Calculated properties

| Compound | Symmetry | Case | Method | Remark | Result | experiment |
|---|---|---|---|---|---|---|
| SnHfO$_4$ | P2/c | - | DFT (PBEsol) | - | CBM effective mass 0.41 m0 | - |
| ordered Sn$_{0.6}$Ge$_{0.4}$ | R$\bar{3}$m | - | r2SCAN+rVV10 | - | theoretical E$_{gap}$ 0.00 eV | - |
| zinc-blende CuO | - | - | rSCAN | - | mean density of states in a window of roughly ±0.2 eV centred on E$_F$ 1.134 states/eV per atom; average v$_F$ 2.866 10⁵ m/s | - |
| NbZrBa$_2$O$_6$ | P4/mmm | - | DFT (PBEsol) | - | mean density of states in a window of roughly ±0.2 eV centred on E$_F$ 0.214 states/eV per atom | - |
| Li2Ta4O11 | R-3c | - | MACE-MPA-0 (machine-learned potential) | - | V/N 12.3 Å3/atom | - |
| ordered Ge$_{0.5}$Si$_{0.5}$O$_2$ | P2$_1$ | +1.6% (001) biaxial strain, out-of-plane dimension fixed | revPBE+D3(BJ) | doubtful | hole effective mass (harmonic mean over directions) 2.886 m0 | - |
| MoPBr | P$\bar{6}$m2 | - | rVV10 | - | V/N 19.7 Å3/atom | - |
| GaPb$_2$SbO$_6$ | P4/mmm | uniaxial [110] strain of +1.5% | DFT (PBE) | - | theoretical E$_{gap}$ 0.62 eV | - |
| ordered VS$_{0.5}$Se$_{1.5}$ | P3m1 | +2% (0001) biaxial strain, out-of-plane dimension fixed | optB86b-vdW | - | mean density of states in a window of roughly ±0.2 eV centred on E$_F$ 0.431 states/eV per atom; spin polarization near the Fermi level -40.42 %; maximum local spin moment 0.873 μB | - |
| bcc Fe | Im-3m | +1.5% uniaxial strain along [110] | SCAN | - | total DOS at the Fermi energy 0.899 states/eV per atom; average v$_F$ 3.996 10⁵ m/s; spin polarization near the Fermi level -53.87 %; maximum local spin moment 2.541 μB | unstrained Fe (α, Im-3m): ordered moment = 2.175 μB (for Fe, 300 K, spin moment) |
| Mo$_3$VN$_4$ | P$\bar{3}$m1 | (0001) in-plane biaxial strain of +2% | r2SCAN meta-GGA | - | lattice parameter along the a axis 2.892 Å; unit-cell edge length c 11.03 Å; mass per unit volume 8.209 g/cm^3; mean nearest-neighbour distance 2.150 Å; minimum first-shell distance around V 2.120 Å; distance from V to its farthest first-shell neighbor 2.120 Å | - |
| PbSi$_5$N$_8$ | F$\bar{4}$3m | - | GFN1-xTB (tight binding) | - | V/N 9.9 Å3/atom | - |
| MoRuN2 | P63/mmc | - | DFT (PBEsol) | - | formation energy per atom -0.09 eV/atom | - |
| AlGa$_2$BN$_4$ | P3m1 | - | r2SCAN+rVV10 | - | CBM effective mass 0.30 m0 | - |
| InTe | P$\bar{6}$m2 | +1.5% (0001) biaxial strain, out-of-plane dimension fixed | PBE0 | - | theoretical E$_{gap}$ 1.21 eV | unstrained InTe (I4/mcm): band gap = 0.22 eV (polycrystal, optical absorption) |
| RhCo5Al6 | P4/mmm | - | MACE-MPA-0 (machine-learned potential) | - | lowest optical-branch frequency at the BZ center (negative for an imaginary mode) 79.39 1/cm | - |